DFT results

r2SCAN+SOC predicts that Ti$_2$Si [I4/mcm] has a mean atomic volume of 15.4 A^3/atom.
r2SCAN gives Fe4Co2SiGe [Pmn21] (2 + 2 superlattice) a mean atomic volume of 11.2 A^3/atom.
HSE06 gives CuAu-ordered CuInSe$_2$ a mean atomic volume of 24.8 A^3/atom. Experiment gives CuInSe2 (I-42d) a volume of 24.29 Å³/atom (diffraction).
PET-OMat-S (machine-learned potential) gives NiRuAl$_3$ [Cmmm] ((1,1) superlattice) a mean atomic volume of 13.4 A^3/atom.